{"compound": "rocksalt ClK", "space_group": "Fm-3m", "method": "r2SCAN", "harmonic mean of the directional hole effective masses [m0]": 1.742, "T_m [K]": 957.9, "observed": "melting point = 776 °C, or 1049 K (sylvite)"}
{"compound": "AlSb", "space_group": "F-43m", "system": "+3% biaxial strain in the (001) plane", "method": "SCAN", "atomic volume [Å^3/atom]": 30, "observed": "unstrained AlSb (F-43m): volume = 28.86 Å³/atom (diffraction)"}
{"compound": "cubic Ge7Si", "space_group": "P-43m", "system": "-2% (110) biaxial strain", "method": "MACE-MPA-0 (machine-learned potential)", "lowest optical phonon frequency at Γ (imaginary shown as negative) [1/cm]": 78.63}
{"compound": "cubic rhenium telluride (ReTe2)", "space_group": "Pa-3", "method": "PBE", "magnetic moment per atom [Bohr magnetons per atom]": 0.2}
{"compound": "In4Sb3P", "space_group": "P-43m", "method": "PBEsol", "atomic volume [Å^3/atom]": 32}
{"compound": "NiAs-type MgTe", "system": "-2% (10-10) biaxial strain", "method": "PBEsol", "unit-cell parameter c [angstrom]": 6.671, "mass per unit volume [g/cm³]": 5.012, "average distance from each atom to its closest neighbor [angstrom]": 2.918, "smallest first-neighbour distance of tellurium [angstrom]": 2.918, "largest Te–ligand distance in the first coordination shell [angstrom]": 2.958, "out-of-plane strain ε_⊥ for the (10-10) orientation [%]": 1.706, "observed": "unstrained MgTe (phase not stated): density = 3.86 g/cm³ (hexagonal)"}
{"compound": "tetragonal indium gallium arsenide (In4GaAs5)", "space_group": "I-4m2", "method": "PBE", "remark": "without LO-TO splitting", "highest-frequency Γ mode without LO–TO splitting [1/cm]": 233, "observed": "In0.8Ga0.2As (alloy, F-43m): highest zone-centre phonon = 250 cm⁻¹ (far-infrared reflectivity)"}
{"compound": "rhombohedral Ge3O8Si", "space_group": "R-3", "system": "(0001) biaxial strain, ε_∥ = +2.4%, ε_⊥ = 0", "method": "PBEsol", "remark": "doubtful", "ε(0)": 22}
{"compound": "wurtzite InP", "method": "HSE06@PBE", "calculated smallest valence-to-conduction band gap at the same k-point [eV]": 1.440, "observed": "InP (P63mc): band gap = 1.42 eV (nanostructure, 300 K, photoluminescence)"}
{"compound": "cubic intermetallic Ni3Pt", "space_group": "Pm-3m", "system": "lattice parameters set to Ni3Fe values", "method": "TPSS", "electronic DOS in a window of about ±0.2 eV centered on the Fermi energy [states/eV per atom]": 1.456, "near-E_F spin polarization [%]": -55.22, "maximum local spin moment [μ_B]": 0.579}
{"compound": "monoclinic manganese iron boride (MnFeB2)", "space_group": "P2_1/m", "system": "+0.5% (001) biaxial strain", "method": "PBE", "magnetic moment per atom [Bohr magnetons per atom]": 0.8, "observed": "unstrained MnFeB2 (alloy, Pnma): saturation moment per atom = 0.6816 μB (magnetometry)"}
{"compound": "hexagonal tantalum nitride (TaN)", "space_group": "P6_3/mmc", "method": "optB88-vdW", "remark": "without LO-TO splitting", "highest-frequency Γ mode without LO–TO splitting [1/cm]": 513}
{"compound": "Mn2CoGaN", "space_group": "P4/mmm", "system": "+6.75% shear strain between [100] and [001]", "method": "PBE", "average distance from each atom to its closest neighbor [angstrom]": 2.024, "smallest first-neighbour distance of gallium [angstrom]": 2.584, "largest Ga–ligand distance in the first coordination shell [angstrom]": 2.764}
{"compound": "orthorhombic Al4PSb3", "space_group": "Pmm2", "method": "HSE06@PBE", "calculated energy gap [eV]": 1.2}
{"compound": "rhombohedral C5HfSi4", "space_group": "R3m", "method": "PET-OMat-S (machine-learned potential)", "remark": "without LO-TO splitting", "highest-frequency Γ mode without LO–TO splitting [1/cm]": 868}
{"compound": "trigonal hafnium tin sulfide (HfSnS4)", "space_group": "P-3m1", "system": "uniaxial strain ε = +1% along [11-20]", "method": "GW (G₀W₀@LDA)", "calculated smallest valence-to-conduction band gap at the same k-point [eV]": 2.518}
{"compound": "GeS", "system": "nanosheet", "method": "revPBE", "conduction band minimum below the vacuum level [eV]": 3.2}
{"compound": "Ge2SiN4", "space_group": "Cc", "system": "-0.5% biaxial strain in the (001) plane", "method": "PBE+D3", "remark": "doubtful", "harmonic mean of the directional hole effective masses [m0]": 1.428}
{"compound": "CoPt2Ni", "space_group": "Pmm2", "method": "EAM (force field)", "G_H [GPa]": 55.84, "polycrystalline Young's modulus (Hill) [GPa]": 154.4, "Poisson's ratio (Voigt–Reuss–Hill average)": 0.382, "longitudinal sound velocity v_l (polycrystalline) [km/s]": 4.220, "transverse acoustic velocity v_T in polycrystalline form [km/s]": 1.842, "θ_D from elastic constants [K]": 264.7}
{"compound": "t-O2Zr", "system": "under uniaxial strain of +1% in the [001] direction, other dimensions fixed", "method": "LAK", "electron effective mass [m0]": 0.89}
{"compound": "TiCoNiSi6", "space_group": "P3m1", "system": "+2% uniaxial strain along [1-100]", "method": "AM05", "atomic volume [Å^3/atom]": 14}
{"compound": "orthorhombic Al3As2Sb", "space_group": "Imm2", "method": "rSCAN", "remark": "doubtful", "harmonic mean of the directional hole effective masses [m0]": 0.235}
{"compound": "trigonal gallium aluminum arsenide (GaAl2As3)", "space_group": "P3m1", "system": "+2% (11-20) biaxial strain", "method": "PBEsol", "elastic strain energy [meV per atom]": 8.265, "average in-plane stress (tensile positive) [GPa]": 2.861}
{"compound": "LuF3", "space_group": "P-3c1", "system": "+3.6% uniaxial strain along [0001]", "method": "PBEsol", "a-axis length [angstrom]": 6.495, "unit-cell parameter c [angstrom]": 6.999, "mass per unit volume [g/cm³]": 9.040, "average distance from each atom to its closest neighbor [angstrom]": 2.212, "smallest first-neighbour distance of lutetium [angstrom]": 2.176, "largest Lu–ligand distance in the first coordination shell [angstrom]": 2.374, "observed": "unstrained LuF3 (orthorhombic, Pnma): density = 8.3 g/cm³ (298 K)"}